DFT results

Measurements on GaPt3 (P4/mbm) find a volume of 14.76 Å³/atom (diffraction). L12 GaPt₃ was studied in DFT-PBE, where its volume per atom equals 15.3 Å³ per atom. Within PET-OMAD-S (machine-learned potential), AlGa₂P₃ (P3m1) (shear strain of +1.2% between the [112̄0] and [11̄00] directions) is found to have a ΔE vs. the undeformed cell of 0.458 meV/atom and a shear stress component of 0.592 GPa. Pb2ZrHfO6 (P4mm) was studied in BLYP, where its ΔH_f equals -2.76 eV atom⁻¹. In the lab, unstrained SiO2 (P42/mnm) shows an optical gap of 8.75 eV (single crystal, 290 K, optical absorption threshold). Within DFT-HSE06, SiO2 (Pna21) (+1.5% shear strain between [100] and [010]) is found to have a theoretical E_g (direct) of 7.440 eV. Within vdW-DF, CaLiN (Pnma) (+2% (001) biaxial strain, out-of-plane dimension fixed) is found to have a ΔE vs. the undeformed cell of 5.990 meV/atom and a ⟨σ_∥⟩ (tension positive) of 3.061 GPa. LaFe4C4 (P42/nmc) was studied in DFT-PBE, where its net magnetization equals 0.17 μB/atom. Ge₃N₈Si₃ (C2) (+2.4% isotropic strain within the (010) plane) was studied in DFT-PBE, where its volume per atom equals 10.9 Å³ per atom. Within PET-MAD-S 1.6 (machine-learned potential), Sn5Si7 (Cm) is found to have a VRH shear modulus G of 35.27 GPa, an E_VRH of 88.94 GPa, a polycrystalline Poisson's ratio ν (Hill average) of 0.261, an empirical Vickers hardness estimate of 5.326 GPa, a polycrystalline longitudinal sound velocity of 5.077 km/s and an isotropic aggregate V_S of 2.887 km/s. Within PET-OMat-S (machine-learned potential), C₅Si₄Sn (P3m1) is found to have a ΔH_f of 0.05 eV atom⁻¹. HfO₇Sr₃Ti (I4mm) (uniaxially strained by +1.5% along [001]) was studied in MS2, where its theoretical E_g (direct) equals 2.526 eV. Within DFT-PBEsol, MgGeN₂ (magnesium germanium nitride) (R3m) (-0.75% isotropic strain within the (0001) plane) is found to have a volume per atom of 11.8 Å³ per atom. Within GFN1-xTB (tight binding), Ga2AlAs3 (Cm) (Cm order with 50% unlike pairs) is found to have a B_0 of 59 GPa. Within DFT-PBE, AlAs₂Ga₂P (P3m1) (-0.5% isotropic strain within the (0001) plane) is found to have a unit cell dimension a of 3.985 Å, a c-axis lattice parameter of 9.822 Å, a density of 4.270 g cm⁻³, a mean nearest-neighbor separation of 2.426 Å, a shortest Ga–neighbor distance in the first coordination shell of 2.424 Å and a distance from Ga to its farthest first-shell neighbor of 2.483 Å. In the lab, Ru (A3, P63/mmc) shows a Debye temperature of 580 K. In the lab, Ru (hcp, P63/mmc) shows a Poisson's ratio of 0.25, a longitudinal speed of sound of 6.534 km/s and a transverse speed of sound of 3740 m/s, or 3.74 km/s. face-centered cubic elemental ruthenium was studied in AM05, where its second-order elastic constant C44 equals 273.5 GPa, its polycrystalline Poisson's ratio ν (Hill average) equals 0.254, its polycrystalline longitudinal sound velocity equals 7.013 km/s, its isotropic aggregate V_S equals 4.026 km/s and its Debye temperature derived from elastic moduli equals 561.5 K. C₂GeTi (P6₃mc) (using the TiSiC₂ cell parameters) was studied in DFT-PBEsol, where its mean nearest-neighbor separation equals 1.946 Å and its average Ge-site bond length (4 nearest neighbors) equals 1.945 Å. AgIn₂Sr (P4/mmm) was studied in DFT-PBEsol, where its density of electronic states g(E) within roughly 0.2 eV on either side of the Fermi level equals 0.360 states/eV per atom and its Fermi velocity averaged over the Fermi surface equals 6.960 10⁵ m/s. Within SCAN, Fe6PtNi (P4/mmm) (+1.5% uniaxial strain along [110], other dimensions held) is found to have a density of electronic states g(E) within roughly 0.2 eV on either side of the Fermi level of 0.616 states/eV per atom, a spin polarization near the Fermi level of -60.80 % and a largest local magnetic moment (spin contribution) of 2.976 Bohr magnetons. Within DFT-PBEsol, NaLiNb2O6 (R3) (+1.2% biaxial strain in the (0001) plane) is found to have a m_h* (harmonic average over directions) of 2.721 m_e, a ΔE vs. the undeformed cell of 1.737 meV/atom and a ⟨σ_∥⟩ (tension positive) of 2.345 GPa. Within PBE+U, CEuPt₄ (Pnma) is found to have a volume per atom of 16.9 Å³ per atom. Within DFT-PBEsol, MoN₂Ta (P3̄m1) is found to have a density of electronic states g(E) within roughly 0.2 eV on either side of the Fermi level of 0.399 states/eV per atom and a Fermi velocity averaged over the Fermi surface of 6.056 10⁵ m/s. As₂Ru₂Sr (I4/mmm) (uniaxially strained by -3% along [100]) was studied in DFT-PBEsol, where its volume per atom equals 19.0 Å³ per atom. Within DFT-r2SCAN, O₄SiSn (Pmmm) (under 10 GPa pressure) is found to have a distance from Si to its farthest first-shell neighbor of 1.956 Å and a volumetric change of -3.686 %. Within MACE-MPA-0 (machine-learned potential), LiCuBi2S6 (R3) is found to have a ΔH_f of -0.19 eV atom⁻¹. HfTiTa2O8 (C222) was studied in DFT-r2SCAN, where its largest local magnetic moment (spin contribution) equals 0.755 Bohr magnetons.